Calculated properties

cubic Mn4Te3Se in Pm-3m; DFT-LDA (remark: not the ground state); net moment 2.16 μB/atom
trigonal NiCo7Fe2 in P3m1; DFT (PBE); net moment 1.68 μB/atom
tetragonal CrN in I4/mmm; WC; net moment 0.00 μB/atom
Sr2RuNbO6 in I4/m, -0.8% biaxial strain in the (001) plane; DFT (PBE); net moment 0.10 μB/atom
orthorhombic Rh3Mn2VGe3 in Ima2; DFT (PBE); net moment 1.02 μB/atom
rutile VO2 in P42/mnm, +1% [100] uniaxial strain; DFT (PBEsol); net moment 0.33 μB/atom
FeCo2 in P-6m2, at 8 GPa; DFT (PBEsol) (remark: doubtful: a reported test of magnetic order or of stability may not show what is said of it); net moment 0.56 μB/atom
tetragonal VLi2Se2 in P-4m2, ferromagnetic; DFT (PBEsol); net moment 0.60 μB/atom
monoclinic V2WNbO8 in P2/m, +1% [100] uniaxial strain; revPBE; net moment 0.34 μB/atom
cubic SnGaNiMn in F-43m; MS2; net moment 1.00 μB/atom
monoclinic CoPt2MnB2 in Cm; DFT (PBEsol); net moment 0.66 μB/atom
monoclinic VCr2CoO6 in C2; r2SCAN meta-GGA; net moment 0.00 μB/atom
Cu6CrMn2F18 in P-3m1; r2SCAN meta-GGA; net moment 0.30 μB/atom
rhombohedral CrAgS2 in R3m, -1% [0001] uniaxial strain; PBE+U; net moment 0.75 μB/atom
orthorhombic FeMgF4 in Cmmm, -2.25% [001] uniaxial strain, lateral dimensions fixed; PBE+U; net moment 0.67 μB/atom
Ag2Ni3NbO8 in R-3m; r2SCAN meta-GGA; net moment 0.21 μB/atom
trigonal MnCrSb2 in P-3m1; r2SCAN meta-GGA; net moment 1.67 μB/atom
ErSi2 in P6/mmm, -1% biaxial strain in the (0001) plane; r2SCAN meta-GGA; net moment 0.92 μB/atom
hexagonal Nb4Gd9As in P63/mmc; PBE+U; net moment 5.17 μB/atom
orthorhombic Ni3Pd3CoMn in Pmm2; PW91; net moment 1.09 μB/atom
CdMnGeO4 in Imma, +1.2% biaxial strain in the (001) plane; DFT (PBEsol); net moment 0.00 μB/atom
Na2Mn2AsP in P4mm; r2SCAN meta-GGA (remark: not the ground state); net moment 0.77 μB/atom
CrSBr in Pmmn, at 4 GPa; rev-vdW-DF2; net moment 1.00 μB/atom; vs expt.: CrSBr (orthorhombic layered van der Waals, Pmmn) at ambient pressure: saturation moment per atom 0.9167 μB (single crystal, in a saturating field, magnetization)
orthorhombic Fe4Ba2P3Br3 in Amm2, +3% [100] uniaxial strain, lateral dimensions fixed; DFT (PBEsol); net moment 0.90 μB/atom